1. TiNbC (R3̄m): DFT (r2SCAN) formation energy -0.67 eV atom⁻¹
2. ZrTiN2 (R-3m): r2SCAN+D3(BJ)-ATM formation energy -1.95 eV atom⁻¹
3. epsilon-indium(II) selenide (P6̄m2): HSE06+D3 cell volume per atom 30.1 Å^3/atom
4. TaNb2TiN4 (P3m1): DFT (PBEsol) cell volume per atom 10.4 Å^3/atom
5. MgPt2Ga (I4/mmm): HISS N(E) within ~0.2 eV of E_F 0.160 states/eV per atom, mean carrier speed at the Fermi energy 13.91 10⁵ m/s
6. BeS (P42/mnm): DFT (r2SCAN) cell volume per atom 15.1 Å^3/atom
7. LaNiP (I4₁md): MACE-MPA-0 (machine-learned potential) (remark: without LO-TO splitting) highest phonon wavenumber at q = 0 (without LO–TO splitting) 279 1/cm
8. MgZnCdSe₂Te (P1): sX-LDA calculated band-gap energy 1.82 eV
9. ordered Mg₀.₂₅Zn₀.₇₅Se₀.₅Te₀.₅ (P3m1): r2SCAN0 calculated band-gap energy 2.64 eV
10. ordered Sr₀.₅Ca₀.₅La₂InN (I4/mmm), +2.4% uniaxial strain along [110]: CHGNet 0.3.0 (machine-learned potential) cell volume per atom 27.4 Å^3/atom
11. GaGe₂Sb (I4̄2d): r2SCAN+SOC N(E) within ~0.2 eV of E_F 0.011 states/eV per atom
12. InSn (P1̄): DFT (r2SCAN) calculated band-gap energy 0.00 eV; vs measured: InSn (phase not stated): band gap 0 eV (a metal, no gap)
13. ordered Zr₀.₅Ti₀.₅S₂ (Imma): SCAN (remark: doubtful: the gap is so narrow that the bands may be crossed or inverted) calculated band-gap energy 0.12 eV
14. SiO₂ (silicon(IV) oxide) (Pnma): DFT (r2SCAN) cell volume per atom 8.4 Å^3/atom; vs measured: SiO2 (P3221): volume 12.54 Å³/atom (diffraction)
15. Rb3K3TeS2Se3 (R3): PET-OMat-S (machine-learned potential) cell volume per atom 38.4 Å^3/atom
16. AsSb3STe5 (R3m): optB88-vdW (remark: doubtful: the gap is so narrow that the bands may be inverted) effective mass of electrons 0.23 m_e
17. Nb4Si3GeS4 (I-42m): r2SCAN+D3(BJ) N(E) within ~0.4 eV of E_F 0.428 states/eV per atom
18. VS2IBr (P-1): MACE-MPA-0+D3(BJ) (machine-learned potential) (remark: doubtful: it relaxed to a cell whose proportions differ from the given one's by over 8%) lowest Γ-point phonon frequency excluding acoustic modes (imaginary reported as negative) 59.34 1/cm
19. HfPdNi₂Ge₂ (P4mm), +1% biaxial strain in the (001) plane: revTPSS N(E) within ~0.2 eV of E_F 0.983 states/eV per atom
20. SrGeF₆ (strontium hexafluorogermanate) (Fm3̄m): DFT (r2SCAN) formation energy -3.30 eV atom⁻¹
21. Rb2CdF2Cl2 (I4/mmm), at 6 GPa: DFT (PBEsol) (remark: without LO-TO splitting) highest phonon wavenumber at q = 0 (without LO–TO splitting) 425 1/cm
22. Mg2C (Fm-3m), +1.5% biaxial strain in the (110) plane: DFT (r2SCAN) (remark: without LO-TO splitting) highest phonon wavenumber at q = 0 (without LO–TO splitting) 417 1/cm
23. CdSe (cadmium(II) selenide) (Pmmn): PET-OMat-S (machine-learned potential) cell volume per atom 32.8 Å^3/atom; vs measured: CdSe (P63mc): volume 28.05 Å³/atom (diffraction)
24. wurtzite aluminium antimonide, -2.25% biaxial strain in the (0001) plane: DFT-LDA strain energy per atom 11.86 meV per atom, average in-plane normal stress (+ tensile, − compressive) -3.029 GPa
25. YCoC2 (Amm2): DFT-LDA N(E) within ~0.2 eV of E_F 0.382 states/eV per atom, mean carrier speed at the Fermi energy 2.445 10⁵ m/s
26. RhAl₃S₆ (R3̄): hybrid DFT (HSE06) calculated band-gap energy 1.94 eV
27. BeMg₃Te₄ (Cm), -1.5% uniaxial strain along [010]: DFT (r2SCAN) strain energy per atom 1.049 meV per atom, σ (uniaxial, tension positive) -0.738 GPa
28. Ag₇Cu (Fmmm): DFT (r2SCAN) (remark: without LO-TO splitting) highest phonon wavenumber at q = 0 (without LO–TO splitting) 175 1/cm
29. ordered Mg₀.₅Hg₀.₅S (R3m): WC orientationally averaged effective hole mass (harmonic average) 0.275 m_e
30. Zr₃Co₆Al₂In (Immm): hybrid DFT (HSE06) calculated band-gap energy 0.00 eV
31. Ba₂VS₂Se₂ (I4/mmm): DFT (PBEsol) formation energy -1.58 eV atom⁻¹
32. Mg₂NiAg (Fm3̄m): DFT (PBEsol) single-crystal elastic constant C44 60.50 GPa, unscreened plasma energy averaged over polarisation directions 7.022 eV, orientation-averaged ρλ product 8.494 10⁻¹⁶ Ω m², Poisson's ratio from the Hill-averaged bulk and shear moduli 0.331